Simulation summary

Within HISS, Ta2NbMo3 [R-3m] is found to have a calculated bandgap of 0.00 eV.
Within HSE06, Cs2CAs2 [C2/m] is found to have an E_f of -0.04 eV per atom.
Hf2OsAl3 [P6_3/mmc] was studied in HISS, where its mean atomic volume equals 16.6 Å^3/atom.
Within PET-OMat-S (machine-learned potential), hexagonal WC is found to have a mean atomic volume of 10.6 Å^3/atom. Experimentally, it has a volume of 10.38 Å³/atom (300 K, diffraction).
Within r²SCAN, cubic antiperovskite Ca3GeO [Pm-3m] is found to have an E_f of -1.75 eV per atom.
Within MACE-MPA-0 (machine-learned potential), Ba2CaIn2Sb4 [C2/m] is found to have a mean atomic volume of 34.7 Å^3/atom.
ordered NbSn0.5Si0.5As [P-4m2] (1/1 superlattice) was studied in PET-OMat-S (machine-learned potential), where its elastic Debye temperature θD equals 397.9 K.
Within HSE06, TiMoMgC [P6_3mc] is found to have a density of states within about 0.4 eV of the Fermi energy of 0.465 states/eV per atom.
Within PBEsol, BaCoRhAsP [C222] (1/1 superlattice) is found to have a density of states within about 0.4 eV of the Fermi energy of 0.760 states/eV per atom.
Within PBEsol, CoPd3 [P6_3/mmc] is found to have a calculated bandgap of 0.00 eV.
Si2Ge2N4SO [Cm] (2 + 2 superlattice) was studied in evGW0@r2SCAN, where its calculated bandgap equals 5.78 eV.
ZrScCu2Si2 [P2_1/m] (1/1 superlattice) was studied in r²SCAN, where its E_f equals -0.69 eV per atom.